Calculated properties

Task: estimate the DFT (r2SCAN) result for HfZrZnIn (P4mm).
Answer: density of states within about 0.2 eV of the Fermi level 0.818 states/eV per atom and mean Fermi velocity 3.033 10⁵ m/s

Q: What does vdW-DF3-opt2 give for VIr (C2/m)?
A: The density of states within about 0.4 eV of the Fermi level is 1.094 states/eV per atom.

Q: What does DFT (LDA) give for Y3Zn2CdIn6 (C2/m) (remark: doubtful: it includes the strain energy of another functional's geometry)?
A: The formation energy is -0.45 eV/atom.

Task: estimate the DFT (r2SCAN) result for WPt<sub>2</sub>Cu (P4/mmm) ((100) plane strained biaxially by -1.5%).
Answer: lattice constant c 7.328 Å, density 18.74 g/cm³, mean distance to the nearest neighbour 2.666 Å, shortest distance from Cu to its first shell of neighbours 2.645 Å, longest distance from Cu to its first shell of neighbours 2.815 Å and strain normal to the (100) plane 1.278 %

Task: estimate the MS-PBEl result for Fe<sub>5</sub>Ga (Cmmm) ((001) plane strained biaxially by -1.6%).
Answer: calculated band gap 0.00 eV

Task: estimate the hybrid DFT (HSE06) result for SrAg<sub>2</sub>Te<sub>2</sub> (I4/mmm).
Answer: calculated band gap 1.27 eV

Q: What does DFT (r2SCAN) give for SrScTe<sub>3</sub> (C2/m)?
A: The volume is 37.1 Å³/atom.

Q: What does SevenNet-l3i5 (machine-learned potential) give for RbIrSe2 (R3m)?
A: The volume is 25.1 Å³/atom.

Task: estimate the hybrid DFT (HSE06) result for TiMo<sub>2</sub>Sb (P4<sub>2</sub>/mmc).
Answer: density of states within about 0.2 eV of the Fermi level 0.425 states/eV per atom

Q: What does TPSSh give for RbLiCdS<sub>2</sub> (P3m1)?
A: The calculated smallest direct gap is 2.439 eV.

Task: estimate the vdW-DF-cx result for Mg2NF (R-3m).
Answer: calculated band gap 0.78 eV

Task: estimate the DSH result for K2CdSnS4 (I-42m) (at 1.5 GPa).
Answer: calculated band gap 4.06 eV
Experimentally, K2CdSnS4 (monoclinic) at ambient pressure has a band gap of 2.2 eV.

Task: estimate the PET-OMat-S (machine-learned potential) result for Ta<sub>4</sub>NiIr<sub>7</sub> (C2/m) ((001) plane strained biaxially by -1%).
Answer: energy relative to the unstrained cell 4.803 meV/atom and mean in-plane stress, positive in tension -5.177 GPa

Task: estimate the HISS+SOC result for Ti<sub>2</sub>Ga (Cmcm).
Answer: calculated band gap 0.00 eV

Task: estimate the DFT (PBEsol) result for Ti<sub>2</sub>MoNi (P4/mmm).
Answer: density of states within about 0.2 eV of the Fermi level 0.900 states/eV per atom, mean Fermi velocity 2.973 10⁵ m/s, shear modulus (Hill average) 49.67 GPa, Young's modulus (Hill average) 136.2 GPa, elastic constant C11 253.8 GPa and elastic constant C12 166.5 GPa

Task: estimate the DFT (PBEsol) result for Ba2HfS4 (I4/mmm) (-0.75% biaxial strain in the (001) plane).
Answer: lowest optical phonon at the zone centre (negative if imaginary) 34.25 cm⁻¹

Q: What does DFT (LDA) give for LaPtI (P-3m1)?
A: The hole mass (harmonic mean over directions) is 0.694 m_e.

Task: estimate the HSE06+D3(BJ) result for Nb<sub>2</sub>Se (P4/nmm).
Answer: volume 17.3 Å³/atom
When Nb2Se (C2/m) is measured, the volume is 18.51 Å³/atom (diffraction).

Q: What does DFT (r2SCAN) give for GaBr<sub>2</sub>I (P6<sub>3</sub>/mmc)?
A: The mean electron effective mass is 0.57 m_e.

Q: What does DFT (PBEsol) give for Sc<sub>2</sub>TiN<sub>2</sub> (Immm) (in the unit cell of Sc<sub>2</sub>ZrN<sub>2</sub>)?
A: The density of states within about 0.2 eV of the Fermi level is 0.637 states/eV per atom, the Drude plasma energy (mean over directions) is 3.752 eV and the resistivity times mean free path, ρλ (mean over directions) is 12.81 10⁻¹⁶ Ω m².

Q: What does DFT (PBEsol) give for rhombohedral Hg₅SSeTe₃ (R3m, rhombohedral) (-1% [0001] uniaxial strain)?
A: The volume is 31.3 Å³/atom.

Q: What does DFT (PBEsol) give for RhBiSe (P2<sub>1</sub>3)?
A: The formation energy is -0.44 eV/atom.

Q: What does DFT (PBEsol) give for monoclinic Br₄K₂NaRb (P2/m, monoclinic) (-1.5% (001) biaxial strain)?
A: The calculated band gap is 4.09 eV.

Q: What does DFT (PBEsol) give for magnesium hexafluorotitanate (Fm-3m)?
A: The static dielectric constant is 6.2.

Q: What does DFT (r2SCAN) give for TaMo<sub>5</sub> (Cmmm) ((001) plane strained biaxially by +2%) (remark: without LO-TO splitting)?
A: The highest zone-center phonon frequency is 264 cm-1.

Task: estimate the DFT (PBEsol) result for Sc4Pt4Bi3Sb (P-43m).
Answer: transverse speed of sound in a polycrystal 2.146 km/s and elastic Debye temperature 255.0 K

Task: estimate the vdW-DF3-opt2 result for La<sub>2</sub>InGa<sub>3</sub>Al<sub>4</sub> (Amm2) (ε_[001] = +1.6%, uniaxial).
Answer: density of states within about 0.2 eV of the Fermi level 0.492 states/eV per atom

Task: estimate the DFT (LDA) result for TlLiCa<sub>3</sub>O<sub>4</sub> (Cm) (remark: doubtful: it includes the strain energy of another functional's geometry).
Answer: formation energy -2.54 eV/atom

Q: What does vdW-DF-cx give for W<sub>2</sub>CoRh (Pmm2)?
A: The calculated band gap is 0.00 eV.

Task: estimate the HSEsol result for Pt<sub>5</sub>SiAs (P4/mmm).
Answer: volume 15.1 Å³/atom

Task: estimate the r2SCAN+D3(BJ)-ATM result for NaPtPS<sub>4</sub> (I4/mcm).
Answer: volume 22.9 Å³/atom

Q: What does DFT (r2SCAN) give for EuMn2Sb2 (P3m1)?
A: The lowest optical phonon at the zone centre (negative if imaginary) is 69.62 cm⁻¹.